Calculated properties

In experiments on unstrained BaTiS3 (P63/mmc), a = 6.756, c = 5.798 Å (diffraction). Within GGA-PBE, hexagonal BaTiS3 in P63/mmc (-0.5% uniaxial strain along [1-100]) is found to have a lattice constant a of 6.786 Å, a lattice constant c of 5.848 Å, a density of 3.993 g/cm³, a mean distance to the nearest neighbour of 2.626 Å, a shortest distance from S to its first shell of neighbours of 2.433 Å and a longest distance from S to its first shell of neighbours of 2.436 Å.

PtNi₃GeSi₃ in #6 (-1.2% biaxial strain in the (010) plane) was studied in GGA-PBEsol, where its lattice constant a equals 5.171 Å, its lattice constant b equals 3.498 Å, its lattice constant c equals 5.671 Å, its density equals 8.548 g/cm³, its mean distance to the nearest neighbour equals 2.314 Å and its shortest distance from Ge to its first shell of neighbours equals 2.356 Å.

LiDy₂Co₂ in #127 was studied in GGA-PBE, where its lattice constant a equals 7.063 Å and its lattice constant c equals 3.837 Å.

Sr₂TiSnO₆ in #83 was studied in GGA-PBE, where its lattice constant a equals 5.652 Å, its lattice constant c equals 4.074 Å, its density equals 5.586 g/cm³, its mean distance to the nearest neighbour equals 2.126 Å, its shortest distance from Ti to its first shell of neighbours equals 1.967 Å and its longest distance from Ti to its first shell of neighbours equals 2.037 Å.

HfZr in P-6m2 (at 4.5 GPa) was studied in GGA-PBE, where its lattice constant a equals 3.170 Å, its lattice constant c equals 5.065 Å, its density equals 10.16 g/cm³, its mean distance to the nearest neighbour equals 3.124 Å, its shortest distance from Zr to its first shell of neighbours equals 3.124 Å and its longest distance from Zr to its first shell of neighbours equals 3.170 Å.

Measurements on unstrained TiSi (yeite, FeB type, Pnma) find a density of 4.24 g/cm³ (single crystal, calculated from EBSD cell and empirical formula). TiSi in Cmmm (-3.6% uniaxial strain along [001]) was studied in GGA-PBEsol, where its lattice constant a equals 3.656 Å, its lattice constant b equals 4.199 Å, its lattice constant c equals 3.654 Å, its density equals 4.498 g/cm³, its mean distance to the nearest neighbour equals 2.584 Å and its shortest distance from Si to its first shell of neighbours equals 2.584 Å.

ordered MoReS₃.₅Se₀.₅ in #156 was studied in PBE+D3(BJ), where its lattice constant a equals 3.146 Å, its lattice constant c equals 24.20 Å, its density equals 6.945 g/cm³ and its mean distance to the nearest neighbour equals 2.405 Å.

Within GGA-PBEsol, Ba3B2As4 in P212121 (-2% biaxial strain in the (010) plane) is found to have a lattice constant a of 4.671 Å, a lattice constant b of 13.70 Å, a lattice constant c of 16.55 Å, a density of 4.600 g/cm³, a mean distance to the nearest neighbour of 2.294 Å and a shortest distance from As to its first shell of neighbours of 1.862 Å.